At the DFT (PBEsol) level, tetragonal La2PTe (space group P4/mmm, tetragonal) (remark: without LO-TO splitting) shows a highest phonon wavenumber at q = 0 (without LO–TO splitting) of 201 cm^-1.
According to DFT (PBEsol), rhombohedral CuNiYZn (space group R3m, rhombohedral) has a formation energy per atom of -0.31 eV per atom.
At the PBEsol+D3 level, h-BN-type magnesium monoxide (P = 8 GPa) shows an atomic volume of 10.4 Å^3/atom. Measurements on MgO (Fm-3m) at ambient pressure find a volume of 9.34 Å³/atom (diffraction).
At the HSE06 hybrid DFT level, MgSc2N (space group R-3m) shows a C13 of 22.37 GPa, a C33 of 165.5 GPa, a C44 of 41.35 GPa, a νH of 0.218, a longitudinal wave speed cL in a polycrystal of 7.277 km/s and a transverse acoustic velocity vT in polycrystalline form of 4.369 km/s.